Computed values

GGA-PBEsol run on Ga2AlN3 (P3m1), -0.8% biaxial strain in the (10-10) plane finished: c-axis lattice parameter = 15.24 angstrom, volumetric mass density = 5.272 g cm⁻³, average nearest-neighbor distance = 1.912 angstrom, shortest N nearest-neighbour distance = 1.887 angstrom, maximum first-shell bond length around nitrogen = 1.951 angstrom, out-of-plane strain normal to (10-10) = 0.518 %
GGA-PBEsol run on Na3As (Fm-3m) finished: cell volume per atom = 22.3 Å3/atom; vs experiment: Na3As (P63/mmc): volume = 25.17 Å³/atom (diffraction)
GGA-PBEsol run on Ga2AlAs2Sb (Imm2), +2.25% uniaxial strain along [100] finished: elastic strain energy = 3.651 meV per atom, stress along the uniaxial loading direction (positive for tension) = 2.091 GPa
PBE+D3 run on InGaS2 (P-6m2) (remark: without LO-TO splitting) finished: top zone-centre optical mode = 349 cm^-1
GGA-PBE run on PbAl2TiO6 (Imm2) finished: calculated Eg = 1.33 eV
PW91 run on KMo2S6 (Fd-3m) (remark: doubtful) finished: N(E) within ~0.4 eV of EF = 0.593 states/eV per atom
PET-OMat-S (machine-learned potential) run on CoRu3Si8 (Pm-3m) finished: lowest zone-center optical phonon frequency (negative if imaginary) = -75.96 cm^-1
r²SCAN run on TaNb2N3 (Cm), -2.4% biaxial strain in the (001) plane finished: maximum first-shell bond length around niobium = 2.279 angstrom, out-of-plane strain normal to (001) = 1.479 %
rev-vdW-DF2 run on TiPtSi4 (F222), at 20 GPa finished: calculated Eg = 0.00 eV
GGA-PBEsol run on VCoSi (Amm2) finished: lattice parameter along the a axis = 7.264 angstrom, unit-cell parameter b = 4.709 angstrom, c-axis lattice parameter = 8.014 angstrom, volumetric mass density = 6.686 g cm⁻³, average nearest-neighbor distance = 2.376 angstrom, shortest Co nearest-neighbour distance = 2.228 angstrom
MACE-MPA-0 (machine-learned potential) run on Ba2TiTaO6 (P4/mmm) finished: cell volume per atom = 13.8 Å3/atom
SCAN run on SrPbTi2O6 (P4/mmm) (remark: doubtful: it includes the strain energy of another functional's geometry) finished: E_f = -3.05 eV atom⁻¹